First-principles data

Formula	Symmetry	System	Method	Result	expt.
Al7Sb5Te3	R3m, no. 160	-	r2SCAN+rVV10	shear modulus 28 GPa; Young's modulus 70 GPa	-
BiLaO3	R-3m, no. 166	-	r2SCAN meta-GGA	formation energy -2.49 eV per atom	-
H2Si4C4O	R-3m, no. 166	-	HSE06 hybrid DFT	theoretical band gap 4.17 eV	-
Mo2S3Se	P3m1, no. 156	-	HSE06 hybrid DFT	theoretical band gap 1.24 eV	Mo2S3Se (alloy, P63/mmc): optical gap 1.79 eV (1 layer, photoluminescence)
Nb5C4H	I4/m, no. 87	(001) face	r2SCAN meta-GGA	adsorption energy of whole NH3 in r2SCAN -0.98 eV	-
FO5Sr2TaZn	Pc, no. 7	(010) face	r2SCAN meta-GGA	surface energy 1.10 J/m²	-
CuKPRb	Pnma, no. 62	-	r2SCAN+rVV10	bulk modulus 22 GPa	-
GaMnN2	I-42d, no. 122	-	r2SCAN meta-GGA	shear modulus 59 GPa; Young's modulus 158 GPa	-
AlH2RuTh	P63/mmc, no. 194	-	the RPA on the rivals' mixture (on r2SCAN's orbitals)	energy above the rivals' mixture by the RPA 55 meV per atom	-
AgCa2ClO2	R-3m, no. 166	(10-17) face	r2SCAN meta-GGA	surface energy 0.71 J/m²	-
BaSn2Te2	P-3m1, no. 164	-	r2SCAN+rVV10	density 4.93 g/cm³; energy above competing phases 160 meV/atom; cohesive energy 3.63 eV/atom; states at Fermi level 0.07 per eV per atom	-
As2O5	P21/c	-	the study of doping limits (r2SCAN, against HSE06's band edges)	n-type doping limit below the conduction-band bottom -0.67 eV	-
EuPt2Si2	I4/mmm, no. 139	(103) face	r2SCAN meta-GGA	work function 3.79 eV	-
BrC9ClMg10N18	P-3m1, no. 164	-	r2SCAN+rVV10	magnetic moment 0.00 μB per atom	-
AuBa3F48P8	Fmm2, no. 42	-	r2SCAN meta-GGA	volume 14.6 Å³ per atom	-
Li2MgO2	P-3m1, no. 164	-	r2SCAN meta-GGA	formation energy -2.36 eV per atom	-